DFT results

compound  symmetry  system  functional  remark  result  expt.
FeMn₂Pt₂Ni₄  Immm, #71  -  MACE-MPA-0 (machine-learned potential)  not the ground state  polycrystalline shear modulus in the Voigt-Reuss-Hill approximation 76.05 GPa; E_Hill 198.8 GPa; maximum zone-centre vibrational frequency of the computational cell 232.8 cm-1; mixing enthalpy with respect to I4/mmm FePt₄Ni₄ and I4/mmm FeMn₄Ni₄ -63.25 meV atom⁻¹; Poisson's ratio νH in the Hill approximation 0.307; longitudinal acoustic velocity (polycrystalline average) 4.887 km/s  -
ordered CdGeAs₀.₅P₁.₅  C2, #5  -  PBEsol  -  cell volume per atom 22.8 Å³/atom  -
Sr3SnS4  Pmm2  at 6 GPa  HSE06  -  theoretical Eg 0.80 eV  -
Ti2TaMo2  R-3m  -  PBEsol  -  frequency of the lowest Γ-point optical mode (negative values denote imaginary frequencies) 157.8 cm-1; phonon-limited basal-plane resistivity at 300 K 40.90 μΩ cm; c-axis ρe-ph at 300 K 31.57 μΩ cm; total EPC strength λ 0.625; electron mean free path at 300 K 2.761 nm  -
SrTiPt  P4/nmm, #129  -  HSE06  -  E_form -0.69 eV atom⁻¹  -
Ca₂PtH₄  I4/mmm, #139  -  PBEsol  doubtful: the gap is so narrow that the bands may be inverted  reciprocal of the direction-averaged inverse hole effective mass 0.355 mₑ  -
CuAlSe₂  P4₂/m, #84  +1.5% (001) biaxial strain  MACE-MPA-0 (machine-learned potential)  without LO-TO splitting  maximum zone-center phonon frequency (no LO-TO splitting) 394 cm-1  -
Mo₃Pb  Pm-3n, #223  in the Mo₃Sn lattice  r²SCAN  without LO-TO splitting  maximum zone-center phonon frequency (no LO-TO splitting) 229 cm-1  -
HfSc3Ir2  Fmm2  on the lattice of HfSc3Co2  r²SCAN  without LO-TO splitting  maximum zone-center phonon frequency (no LO-TO splitting) 282 cm-1  -
CaMgVI6  P312  +2% biaxial strain in the (0001) plane  r²SCANh  -  net magnetization 0.33 μB/atom  -
TiSi₅C₆  P3m1, #156  -  HSE06  -  frequency of the lowest Γ-point optical mode (negative values denote imaginary frequencies) 84.20 cm-1  -
Fe3Zn  Pm-3m  -  PBEsol  -  frequency of the lowest Γ-point optical mode (negative values denote imaginary frequencies) 204.3 cm-1  -
MoNi  Pmma, #51  -  MACE-MPA-0 (machine-learned potential)  without LO-TO splitting  maximum zone-center phonon frequency (no LO-TO splitting) 201 cm-1  -
Ruddlesden-Popper Ba₂ZrO₄  I4/mmm, #139  -  HSE06  -  cell volume per atom 16.8 Å³/atom  volume 17.16 Å³/atom (diffraction)
Bi₂S₂Te  C2/m, #12  +0.75% uniaxial strain parallel to [100]  HSE06+D3(BJ)  -  theoretical lowest direct band-gap energy E_dir 1.730 eV; strain-induced change in total energy 0.310 meV atom⁻¹; uniaxial stress σ (positive in tension) 0.483 GPa  -
HfSn₂S₆  R-3, #148  -  vdW-DF  -  elastic stiffness constant C13 7.99 GPa; elastic stiffness constant C33 20.63 GPa; elastic stiffness constant C44 5.88 GPa; Poisson's ratio νH in the Hill approximation 0.252  -